DFT results

Calculations on PbHf₂GeO₈ (Cmm2, no. 35) with r²SCAN yield a V/N of 12.1 Å³/atom. Calculations on InBr₂I (P1̄, no. 2) (P = 2 GPa) with r2SCAN+D3(BJ) yield a V/N of 32.4 Å³/atom. Calculations on SnMgTe₂ (R3̄m, no. 166) (P = 1.5 GPa) with r²SCAN yield a minimum optical phonon frequency ω_min at the Γ point (imaginary modes negative) of 48.76 1/cm. With r²SCAN, we obtain for cubic perovskite SrSiO₃ (remark: without LO-TO splitting) a top zone-centre optical mode of 635 1/cm. With GGA-PBEsol, we obtain for ZnGaInO₄ (R3m, no. 160) (-3% biaxial (112̄0) strain at constant perpendicular cell length) an energy relative to the unstrained structure of 28.94 meV per atom and an average in-plane stress (tensile positive) of -13.04 GPa. With PET-MAD-S 1.6 (machine-learned potential), we obtain for BaN₂ (C2/c, no. 15) a V/N of 18.2 Å³/atom. In the lab, it shows a volume of 18.39 Å³/atom (295 K, diffraction). With r²SCAN, we obtain for ordered YAl₀.₅Ga₀.₅N₂ (C2/m, no. 12) a V/N of 11.7 Å³/atom. Calculations on Au₂Nb₃ (I4/mmm, no. 139) (+1.2% (001) biaxial strain) with mBEEF yield a V/N of 17.4 Å³/atom. As measured, unstrained Au2Nb3 (I4/mmm) has a volume of 17.34 Å³/atom (diffraction).